DFT results

Task: estimate the WC result for Ba2BiTaO6 (P4/mmm) (at 16 GPa).
Answer: DOS within ~0.2 eV of EF 0.116 states/eV per atom

Q: What does DFT-r2SCAN give for B2 cobalt monosilicide?
A: The DOS within ~0.2 eV of EF is 0.350 states/eV per atom, the spin polarisation of the electronic states near the Fermi level is -45.63 % and the largest local magnetic moment (spin contribution) is 0.957 μ_B.

Task: estimate the DFT (LDA) result for WTiS3Se (P3m1, no. 156).
Answer: DOS within ~0.2 eV of EF 0.284 states/eV per atom

Q: What does PBE+D3(BJ) give for WMoC2O2 (Cm, no. 8) (+2% uniaxial strain along [010])?
A: The DOS within ~0.2 eV of EF is 0.322 states/eV per atom, the E(ε) − E(0) is 5.301 meV per atom and the applied uniaxial stress (σ > 0 for tension) is 8.035 GPa.

Q: What does DFT-PBEsol give for InAuSb2 (P3m1, no. 156)?
A: The DOS within ~0.2 eV of EF is 0.535 states/eV per atom, the mean carrier speed at the Fermi energy is 6.475 10⁵ m/s, the single-crystal elastic constant C11 is 46.55 GPa, the single-crystal elastic constant C12 is 46.02 GPa, the single-crystal elastic constant C13 is 50.98 GPa and the single-crystal elastic constant C33 is 94.34 GPa.

Q: What does DFT-PBEsol give for MnFe2Ni3 (P4/mmm, no. 123) (-0.5% biaxial strain in the (001) plane)?
A: The DOS within ~0.2 eV of EF is 1.015 states/eV per atom, the spin polarisation of the electronic states near the Fermi level is 22.48 %, the largest local magnetic moment (spin contribution) is 2.454 μ_B, the E(ε) − E(0) is 0.643 meV per atom and the ⟨σ∥⟩ (tension positive) is -1.699 GPa.

Task: estimate the DFT-PBEsol result for copper indium ditelluride (R3m, no. 160) (+0.8% biaxial strain in the (0001) plane).
Answer: DOS within ~0.2 eV of EF 0.128 states/eV per atom, E(ε) − E(0) 0.945 meV per atom, ⟨σ∥⟩ (tension positive) 0.763 GPa and mean carrier speed at the Fermi energy 3.980 10⁵ m/s

Task: estimate the DFT-PBE result for WReS4 (P-6m2, no. 187).
Answer: DOS within ~0.2 eV of EF 0.508 states/eV per atom, spin polarisation of the electronic states near the Fermi level 21.18 % and largest local magnetic moment (spin contribution) 0.444 μ_B

Task: estimate the DFT-PBEsol result for FeB-type hafnium monosilicide (Pnma, no. 62) (-1% biaxial strain in the (001) plane).
Answer: DOS within ~0.2 eV of EF 0.235 states/eV per atom

Task: estimate the DFT-PBE result for Pt2InAs (Pmn21, no. 31).
Answer: DOS within ~0.2 eV of EF 0.287 states/eV per atom

Task: estimate the DFT-PBEsol result for Mn2Ni4CdSi (R-3m, no. 166).
Answer: DOS within ~0.2 eV of EF 0.629 states/eV per atom, spin polarisation of the electronic states near the Fermi level -17.77 % and largest local magnetic moment (spin contribution) 3.206 μ_B

Q: What does DFT-PBEsol give for Au2InScF6 (Fm-3m, no. 225)?
A: The DOS within ~0.2 eV of EF is 0.349 states/eV per atom.

Task: estimate the DFT-PBEsol result for AlCu (Cmmm, no. 65) (on the lattice of CoCu).
Answer: DOS within ~0.2 eV of EF 0.238 states/eV per atom and mean carrier speed at the Fermi energy 9.423 10⁵ m/s

Q: What does DFT-r2SCAN give for Sr2NiMoSe6 (Fm-3m)?
A: The DOS within ~0.2 eV of EF is 0.481 states/eV per atom, the spin polarisation of the electronic states near the Fermi level is 31.09 % and the largest local magnetic moment (spin contribution) is 1.587 μ_B.

Q: What does DFT-PBE give for Cr2Tl (I4/mmm) (+1% uniaxial strain along [001])?
A: The DOS within ~0.2 eV of EF is 0.975 states/eV per atom, the mean carrier speed at the Fermi energy is 2.897 10⁵ m/s, the E(ε) − E(0) is 0.201 meV per atom and the applied uniaxial stress (σ > 0 for tension) is 0.519 GPa.

Task: estimate the PW91 result for manganese(II) telluride (P63/mmc, no. 194) (remark: not the ground state).
Answer: DOS within ~0.2 eV of EF 0.840 states/eV per atom, mean carrier speed at the Fermi energy 3.914 10⁵ m/s, spin polarisation of the electronic states near the Fermi level -29.49 % and largest local magnetic moment (spin contribution) 3.909 μ_B
Experimentally, MnTe (NiAs type, P63/mmc) has an ordered moment of 5 μB (for Mn).

Q: What does DFT-PBE give for Ti2Co3Al3 (P-4m2) (-1.5% biaxial strain in the (001) plane)?
A: The DOS within ~0.2 eV of EF is 0.990 states/eV per atom, the E(ε) − E(0) is 4.277 meV per atom and the ⟨σ∥⟩ (tension positive) is -3.327 GPa.

Task: estimate the WC result for Ti2CN (Pmm2, no. 25) (+2.4% biaxial strain in the (100) plane, other dimensions held).
Answer: DOS within ~0.2 eV of EF 0.785 states/eV per atom and mean carrier speed at the Fermi energy 2.121 10⁵ m/s

Q: What does DFT (LDA) give for IrCuAl2 (P4/mmm, no. 123)?
A: The DOS within ~0.2 eV of EF is 0.286 states/eV per atom.

Task: estimate the r²SCAN+SOC result for ZrTi3Si3Ge (Pm).
Answer: DOS within ~0.2 eV of EF 0.338 states/eV per atom

Q: What does DFT-PBE give for LaNi2Si (R-3m, no. 166)?
A: The DOS within ~0.2 eV of EF is 0.744 states/eV per atom and the mean carrier speed at the Fermi energy is 4.191 10⁵ m/s.

Task: estimate the DFT-PBE result for TaW (P3m1, no. 156).
Answer: DOS within ~0.2 eV of EF 0.889 states/eV per atom

Q: What does DFT-PBE give for a nanosheet of InSbTe3 (+3% biaxial strain in its plane) (remark: doubtful)?
A: The DOS within ~0.2 eV of EF is 0.092 states/eV per atom.

Task: estimate the revPBE result for AuAgSn3 (C2, no. 5) (+4.5% uniaxial strain along [100]).
Answer: DOS within ~0.2 eV of EF 0.401 states/eV per atom

Task: estimate the DFT-PBE result for Ba2Mn3As2O2 (I-4m2) (-1% uniaxial strain along [110]).
Answer: DOS within ~0.2 eV of EF 0.385 states/eV per atom and largest local magnetic moment (spin contribution) 3.781 μ_B

Q: What does DFT (LDA) give for TaMo3N4 (P2/m, no. 10) (+0.75% uniaxial strain along [001])?
A: The DOS within ~0.2 eV of EF is 0.490 states/eV per atom.

Task: estimate the DFT-PBE result for ZrCuGa2 (P4/nmm, no. 129).
Answer: DOS within ~0.2 eV of EF 0.373 states/eV per atom

Task: estimate the DFT-PBE result for alpha′-Ag3In (at 15 GPa) (remark: doubtful).
Answer: DOS within ~0.2 eV of EF 0.275 states/eV per atom

Q: What does DFT-PBEsol give for CdIn2SnSb4 (Cm, no. 8) (+1.5% biaxial strain in the (001) plane) (remark: doubtful)?
A: The DOS within ~0.2 eV of EF is 0.055 states/eV per atom.

Q: What does DFT (LDA) give for neodymium copper oxide (I4/mmm, no. 139) (+1.5% uniaxial strain along [001])?
A: The DOS within ~0.2 eV of EF is 2.691 states/eV per atom, the spin polarisation of the electronic states near the Fermi level is 97.29 %, the largest local magnetic moment (spin contribution) is 2.713 μ_B, the E(ε) − E(0) is 1.731 meV per atom and the applied uniaxial stress (σ > 0 for tension) is 3.285 GPa.
When unstrained Nd2CuO4 (I4/mmm) is measured, the ordered moment is 1.3 μB (for Nd, 0.4 K, neutron diffraction).

Task: estimate the r²SCAN+rVV10 result for InNbS4 (P-6m2, no. 187).
Answer: DOS within ~0.2 eV of EF 0.922 states/eV per atom

Q: What does LAK give for Ni4FeRu3 (R-3m, no. 166) (at 2.5 GPa)?
A: The DOS within ~0.2 eV of EF is 0.850 states/eV per atom, the spin polarisation of the electronic states near the Fermi level is -2.76 % and the largest local magnetic moment (spin contribution) is 3.150 μ_B.